First-principles data

We ran PBE on hexagonal intermetallic TaRu3 (P6_3/mmc, No. 194) and found that its heat of formation is -0.17 eV per atom.

We ran PBE+D3(BJ) on trigonal InGaSSe (P3m1, No. 156) and found that its theoretical lowest direct bandgap is 0.760 eV.

When tetragonal rubidium lithium strontium chloride (RbLiSr2Cl6) (P4/mmm, No. 123) (at 3 GPa) is calculated with RPBE, the electron effective mass m* is 0.61 mₑ.

Experimentally, Ba2YRuO6 (Fm-3m) has an ordered moment of 2.1 μB (for Ru, neutron powder diffraction). We ran PBEsol on Ba2YRuO6 (Fm-3m) and found that its largest atomic spin magnetic moment is 1.871 Bohr magnetons.

We ran AM05 on monoclinic In3Al2BP6 (Cm, No. 8) and found that its hole effective mass m_h* harmonically averaged over directions is 0.311 mₑ.

When Ge5STe4 (Cm) (+2.4% biaxial strain in the (001) plane) is calculated with GW (G0W0@PBE), the theoretical band gap E_g is 0.45 eV.

We ran PET-OMat-S (machine-learned potential) on PdCu2AuSn2 (I4mm) and found that its lowest zone-centre optic mode frequency (negative when imaginary) is 44.88 1/cm.

When trigonal lithium gold chloride (Li2AuCl3) (P-3m1, No. 164) is calculated with HSE06, the theoretical band gap E_g is 2.92 eV.

We ran SevenNet-l3i5 (machine-learned potential) on Ni4AuCuSn2 (Amm2) and found that its bulk modulus B_0 is 139 GPa.

When monoclinic HfGeSi4N8 (Pm, No. 6) (+2.4% biaxial strain in the (001) plane) is calculated with PBEsol, the electron effective mass m* is 0.67 mₑ.

When Zn6HgTe7 (R3m) is calculated with PBE, the ρ_calc is 5.779 g/cm³, the avg. NN distance r_NN is 2.686 Å, the unit cell dimension a is 4.415 Å, the length of lattice vector c is 75.89 Å and the ⟨d⟩ from the Zn site to its 4 NNs is 2.689 Å.

We ran PET-OMAD-S (machine-learned potential) on PbCdTe2 (P4/mmm) and found that its volume per atom is 30.3 Å³/atom.

Experiment gives KBiS2 (R-3m) a volume of 27.18 Å³/atom (293 K, diffraction). When rhombohedral potassium bismuth sulfide (KBiS2) (R-3m, No. 166) is calculated with TPSS, the volume per atom is 27.7 Å³/atom.

When monoclinic molybdenum vanadium oxide (MoV3O8) (C2/m, No. 12) (-0.75% biaxial strain in the (001) plane) is calculated with HSE06, the theoretical band gap E_g is 0.00 eV.

When Ba2HfTiO6 (Fm-3m) is calculated with PET-MAD-S 1.6 (machine-learned potential) (remark: doubtful: the cells may differ in a second way, such as a distortion that only some of them made, so their differences needn't come from the stated change), the ΔE vs. Pmm2 order is -3.304 meV atom⁻¹.

We ran PBEsol on trigonal lanthanum yttrium oxide (LaYO3) (P3m1, No. 156) (-3.6% biaxial strain in the (0001) plane, other dimensions held) (remark: doubtful) and found that its shortest Y–neighbor distance in the first coordination shell is 2.161 Å and its maximum distance from Y to its first-shell neighbors is 2.201 Å.

When monoclinic SnSiO4 (C2, No. 5) is calculated with PBEsol, the unit cell dimension a is 5.252 Å, the b lattice parameter is 9.313 Å, the length of lattice vector c is 8.906 Å, the ρ_calc is 3.215 g/cm³, the avg. NN distance r_NN is 1.700 Å and the conventional unit cell angle β is 90.86 °.

When trigonal Ga3AlN2As2 (P3m1, No. 156) (at 5 GPa) is calculated with r²SCAN+D3(BJ), the density of electronic states g(E) within roughly 0.2 eV on either side of the Fermi level is 0.116 states/eV per atom.

Experiment gives unstrained Mg2Ni (P6222) a volume of 17.17 Å³/atom (diffraction). When hexagonal Mg2Ni (-1% uniaxial strain along [0001]) is calculated with LDA, the volume per atom is 15.9 Å³/atom.

We ran PBE+SOC on hexagonal potassium sodium telluride (K5NaTe3) (P-62m, No. 189) and found that its electron effective mass m* is 0.24 mₑ.

We ran PBEsol on cubic intermetallic CuHg3 (Fm-3m, No. 225) and found that its theoretical band gap E_g is 0.00 eV.

We ran AM05 on tetragonal cesium lead iodide (CsPbI3) (I4/mcm, No. 140) (+3.6% uniaxial strain along [100]) and found that its hole effective mass m_h* harmonically averaged over directions is 0.229 mₑ, its total energy per atom referenced to zero strain is 1.888 meV atom⁻¹ and its uniaxial tensile stress (negative in compression) is 0.351 GPa.

We ran MACE-MPA-0 (machine-learned potential) on orthorhombic SbB3N4 (Pmm2, No. 25) (remark: doubtful: it includes the strain energy of another functional's geometry) and found that its heat of formation is -0.12 eV per atom.

We ran PET-OMat-S (machine-learned potential) on trigonal intermetallic CoCuAl3 (P3m1, No. 156) and found that its bulk modulus B_0 is 120 GPa.